Computed values

Calculations on InGaS3 (space group Cc) with G0W0 with the Wannier-Mott model (from r2SCAN) (remark: with the binding by the Wannier-Mott model) yield a calculated optical energy gap from BSE on top of G0W0 of 2.67 eV and a lowest zero-momentum exciton energy E_X (G0W0/BSE) of 2.67 eV. In the lab, InGaS3 (P61) shows a band gap of 2.73 eV (imaging spectroscopic ellipsometry). Calculations on FeAs (space group P6₃/mmc, no. 194) with r2SCAN yield a magnetization M of 0.0 μB per atom. Calculations on ZnSn2SiO5 (space group P21/c) with r2SCAN+rVV10 yield a mass density of 5.25 g/cc, an energy above the convex hull of competing phases of 48 meV atom⁻¹ and an energy of cohesion of 5.08 eV atom⁻¹. Calculations on Rh2RuTe6 (space group Pnma) with r2SCAN+rVV10 yield a mass density of 8.43 g/cc, an energy above the convex hull of competing phases of 9 meV atom⁻¹, an energy of cohesion of 4.16 eV atom⁻¹ and a D(E_F) of 0.27 per eV per atom. With r2SCAN+rVV10, we obtain for CuCoIn₂Se₅ (space group Pc, no. 7) a mean atomic volume of 24 Å³ per atom. With r2SCAN+DMFT at 600 K with a fixed double counting, we obtain for TiVZn₆ (space group Fm3̄m, no. 225) (double counting: fixed, bands: r2scan, kelvin: 600) a percentage of magnetic-ion-derived states at the poorer edge of the DMFT gap E_g, reported as 0 if E_g is zero or set by a wide band of 0.00 %. Calculations on Fe₃Co₄In (space group Im3̄m, no. 229) with r2SCAN yield a magnetization M of 1.9 μB per atom. Calculations on Li4MgMnN4 (space group I-42m) with r2SCANh yield a mean atomic volume of 10 Å³ per atom. Calculations on Sr₂FeAuS₄ (space group Pmc2₁, no. 26) with r2SCAN yield a mass density of 4.48 g/cc, an energy above the convex hull of competing phases of 49 meV atom⁻¹ and an energy of cohesion of 4.32 eV atom⁻¹. With r2SCAN, we obtain for TaFeB (space group Pnma, no. 62) a mass density of 12.31 g/cc, an energy above the convex hull of competing phases of 35 meV atom⁻¹, an energy of cohesion of 6.83 eV atom⁻¹ and a D(E_F) of 0.23 per eV per atom. Calculations on the (010) surface plane of perovskite NaSbO₃ with r2SCAN (remark: may be polar) yield an E_surf of 1.6 J/m². With r2SCAN, we obtain for the (100) surface plane of MgMnNi₄ (space group F4̄3m, no. 216) a work function of 4.3 eV.